Calculated properties

1. ZrVS$_4$ (P$\bar{6}$m2), in the unit cell of ZrMoS$_4$: DFT-LDA calculated band gap 0.00 eV
2. ordered Ge$_{1.5}$Si$_{1.5}$N$_4$ (P$\bar{6}$), under an applied pressure of 20 GPa: GGA-PBE lattice constant a 7.638 Å, lattice constant c 2.940 Å, density 4.631 g/cm³, mean distance to the nearest neighbour 1.731 Å, shortest distance from Si to its first shell of neighbours 1.698 Å, longest distance from Si to its first shell of neighbours 1.719 Å
3. Cu$_3$In$_5$Sn$_3$Sb (Amm2), +0.8% axial strain in the [010] direction: GGA-PBEsol density of states within about 0.4 eV of the Fermi level 0.411 states/eV per atom, energy relative to the unstrained cell 0.108 meV/atom, uniaxial stress, positive in tension 0.245 GPa
4. TiCo (P-6m2): GGA-PBE density of states within about 0.2 eV of the Fermi level 1.342 states/eV per atom, mean Fermi velocity 2.255 10⁵ m/s
5. alpha-PbO (P4/nmm), -1.5% biaxial strain in the (001) plane: rVV10 energy relative to the unstrained cell 3.220 meV/atom, mean in-plane stress, positive in tension -1.624 GPa
6. ordered Zr$_{0.5}$Ti$_{0.5}$Si (P2$_1$/m), (100) biaxial strain, ε = +0.5%: PET-OMat-S (machine-learned potential) volume 16.6 Å³/atom
7. Ni2In-type Mn$_2$Sn: GGA-PBE (remark: doubtful) lattice constant c 5.472 Å, mean distance to the nearest neighbour 2.642 Å, longest distance from Mn to its first shell of neighbours 2.934 Å [observed: a = 4.351, c = 5.497 Å (filled NiAs (B8) type, Sn-saturated at 450 C, off-stoichiometric, X-ray diffraction)]
8. ScTiCu2 (P4/mmm), -1.2% biaxial strain in the (001) plane: DFT-LDA magnetic moment 0.10 μB/atom
9. 2H-WSe2 (P63/mmc), -0.5% biaxial strain in the (0001) plane: DFT-LDA hole mass (harmonic mean over directions) 0.882 m_e, energy relative to the unstrained cell 0.753 meV/atom, mean in-plane stress, positive in tension -1.249 GPa [observed: WSe2 (1H monolayer, P63/mmc): hole mass = 0.4 m_e (monolayer, doped, scanning SET compressibility)]
10. ordered MoS$_{0.25}$Se$_{1.75}$ (Pm), -1% axial strain in the [100] direction: rVV10 hole mass (harmonic mean over directions) 0.993 m_e, energy relative to the unstrained cell 1.022 meV/atom, uniaxial stress, positive in tension -1.568 GPa
11. Ba2SiN2Cl2 (C2/m), at 2 GPa: GGA-PBE bulk modulus 40 GPa
12. Sn$_2$Si$_4$CGe$_5$ (P3m1): PET-OMat-S (machine-learned potential) volume 22.3 Å³/atom
13. Nb2O5 (Pmm2), +1% biaxial strain in the (010) plane, other dimensions held: GGA-PBEsol hole mass (harmonic mean over directions) 1.901 m_e, mean in-plane stress, positive in tension 5.229 GPa
14. ordered Ge$_{0.25}$Si$_{0.75}$O$_2$ (C2), (100) biaxial strain, ε = -1%: HSE06@PBE calculated band gap 6.94 eV
15. ordered Ba$_{0.5}$Sr$_{0.5}$TiO$_3$ (Cm): GGA-PBE shortest distance from Sr to its first shell of neighbours 2.678 Å, longest distance from Sr to its first shell of neighbours 2.988 Å
16. KAu3S2 (C2/m): PET-MAD-S 1.6 (machine-learned potential) (remark: without LO-TO splitting) highest zone-center phonon 366 cm-1
17. WGa$_4$ (Immm): GGA-PBE density of states within about 0.2 eV of the Fermi level 0.309 states/eV per atom
18. CdHg$_5$Se$_6$ (C2): r2SCAN+D4 calculated smallest direct gap 1.079 eV
19. ScBN$_2$ (Pmn2$_1$): DFT-LDA formation energy -1.62 eV/atom
20. Ta$_2$NbPO$_2$ (Pm): vdW-DF-cx density of states within about 0.2 eV of the Fermi level 0.382 states/eV per atom
21. Zr$_2$SnMoTe$_8$ (P2/m): rVV10 (remark: not the ground state) lattice constant a 7.277 Å, lattice constant b 3.885 Å, lattice constant c 13.56 Å, density 6.254 g/cm³, mean distance to the nearest neighbour 2.871 Å, β of the conventional cell 100.9 °
22. ScInN2 (I41/amd): PET-MAD-S 1.6+D3(BJ) (machine-learned potential) lowest optical phonon at the zone centre (negative if imaginary) 152.1 cm⁻¹
23. vacancy-ordered double perovskite Cs$_2$SnCl$_6$ (Fm$\bar{3}$m): GGA-PBEsol formation energy -1.59 eV/atom
24. Cd3H4O5 (P-3m1): PBEsol+D3 shear modulus (Hill average) 21.53 GPa, Young's modulus (Hill average) 59.29 GPa, elastic constant C11 126.8 GPa, elastic constant C12 76.92 GPa, elastic constant C13 48.23 GPa
25. TaW$_6$ (I4/mmm): GGA-PBE formation energy -0.06 eV/atom
26. InBAsSb (R3m), under an applied pressure of 2 GPa: GGA-PBEsol lattice constant a 3.289 Å, lattice constant c 25.82 Å, density 6.639 g/cm³, mean distance to the nearest neighbour 2.275 Å, shortest distance from As to its first shell of neighbours 2.010 Å, longest distance from As to its first shell of neighbours 2.010 Å
27. Ga$_4$Al$_3$P$_7$ (R3m), R3m ordered phase, 43% dissimilar pairs: PET-OMAD-S (machine-learned potential) formation energy -0.47 eV/atom
28. NbFeCoSi (F$\bar{4}$3m), +1.5% axial strain in the [110] direction: GGA-PBEsol density 7.984 g/cm³, mean distance to the nearest neighbour 2.498 Å, shortest distance from Fe to its first shell of neighbours 2.499 Å, longest distance from Fe to its first shell of neighbours 2.533 Å, mean transverse strain -0.498 %
29. MgLa2O4 (I4/mmm), +1.6% biaxial strain in the (001) plane: GW (G₀W₀@PBE) calculated band gap 4.12 eV
30. Ge2SSe, sheet, +1.2% biaxial strain in its plane: DFT-LDA calculated smallest direct gap 1.137 eV
31. W$_3$VS$_6$Se$_2$ (P3m1): r²SCAN density of states within about 0.4 eV of the Fermi level 0.129 states/eV per atom, spin polarisation near the Fermi level -37.09 %, largest spin moment on one atom 0.959 μB
32. body-centered tetragonal Sn (I4/mmm): GGA-PBEsol density of states within about 0.2 eV of the Fermi level 0.541 states/eV per atom, mean Fermi velocity 15.01 10⁵ m/s